First-principles data

Within PET-MAD-S 1.6 (machine-learned potential), Ti6Ga2C in P4/mmm, #123 (uniaxially strained by +1% along [001]) is found to have an atomic volume of 15.1 A^3/atom.

Within rigid-ion Morse (force field), BaCaSn3O8 in Cm is found to have an atomic volume of 15.1 A^3/atom.

Within HISS, Hf6PtAl2 in P-62m (-3% biaxial strain in the (11-20) plane) is found to have an atomic volume of 19.5 A^3/atom.

Within r2SCAN, CdIn2SiO6 in R3, #146 is found to have an atomic volume of 11.4 A^3/atom.

GeC3 in Imm2, #44 was studied in PBEsol, where its atomic volume equals 8.6 A^3/atom.

Ag2HgBr2I2 in P1 (-0.75% biaxial strain in the (010) plane) was studied in AM05, where its atomic volume equals 34.7 A^3/atom.

Within PBEsol, tetragonal perovskite SrHfO3 is found to have an atomic volume of 13.5 A^3/atom.

Within rVV10, laitakarite (Bi4Se2S) (at a pressure of 3 GPa) is found to have an atomic volume of 29.1 A^3/atom.

Within MACE-MPA-0 (machine-learned potential), Sc2C in Pnnm, #58 (remark: doubtful) is found to have an atomic volume of 16.8 A^3/atom.

Within HSE06, Hg3ZnSe2STe in Cm is found to have an atomic volume of 28.2 A^3/atom.

WMo3Se7Te in P3m1, #156 (at a pressure of 4.5 GPa) was studied in LDA, where its atomic volume equals 18.6 A^3/atom.

Within MS2, ScMo2Al4 in I4/mmm, #139 is found to have an atomic volume of 16.5 A^3/atom.

Within r2SCAN, Y3IrAg2 in P-3m1, #164 is found to have an atomic volume of 22.2 A^3/atom.

CuPS in Pnma, #62 was studied in PET-OMAD-S (machine-learned potential), where its atomic volume equals 16.9 A^3/atom.

Within HSE06, Zr4PtAg in P4/mmm, #123 is found to have an atomic volume of 20.7 A^3/atom.

AlBN2 in Pmn21, #31 (biaxial ε_∥ = -1.5%, (001) plane) was studied in BEEF-vdW, where its atomic volume equals 8.0 A^3/atom.

MgSnTe2 in R-3m, #166 was studied in rSCAN, where its atomic volume equals 29.7 A^3/atom.

Within r2SCAN, SrScPO in Pmc21 is found to have an atomic volume of 23.8 A^3/atom.

Be3Zn3S4Te2 in P3m1, #156 was studied in PET-OMat-S (machine-learned potential), where its atomic volume equals 20.1 A^3/atom.

Within MACE-MPA-0 (machine-learned potential), W2RuCuAl8 in P312, #149 is found to have an atomic volume of 14.8 A^3/atom.

VAgGa2 in P4/mmm, #123 was studied in HISS+SOC, where its atomic volume equals 15.0 A^3/atom.

Within HISS, In3BN4 in P-43m, #215 is found to have an atomic volume of 12.1 A^3/atom.

Rh2ZnAl in Fm-3m, #225 (uniaxially strained by +2% along [001]) was studied in LDA, where its atomic volume equals 12.9 A^3/atom.

Within HSE12, KRhSe2 in R3m is found to have an atomic volume of 22.8 A^3/atom.

CdPb4S2Se3 in Imm2, #44 was studied in mBEEF, where its atomic volume equals 36.2 A^3/atom.

AgAl3As2Te2 in P-4m2, #115 was studied in LDA, where its atomic volume equals 25.6 A^3/atom.

Within PBEsol, Ta5Nb in Cmmm, #65 is found to have an atomic volume of 17.6 A^3/atom.

rock-salt PbSe in Fm-3m, #225 (uniaxially strained by -3.6% along [111]) was studied in PET-OMAD-S (machine-learned potential), where its atomic volume equals 28.2 A^3/atom. Experimentally, unstrained PbSe (Fm-3m) has a volume of 28.71 Å³/atom (diffraction).

Within LDA, Zn2HgSTe2 in Imm2, #44 is found to have an atomic volume of 25.8 A^3/atom.

Within optPBE-vdW, ZrTaTi2Si4 in Pm is found to have an atomic volume of 15.9 A^3/atom.

Within HSE06, TaNi3 in Pm-3n is found to have an atomic volume of 12.2 A^3/atom. Measurements on TaNi3 (Pmmn) find a volume of 12.22 Å³/atom (diffraction).

Within PET-OMat-S (machine-learned potential), La4Se3SCl4 in Pm (-1.2% biaxial strain in the (001) plane) is found to have an atomic volume of 24.8 A^3/atom.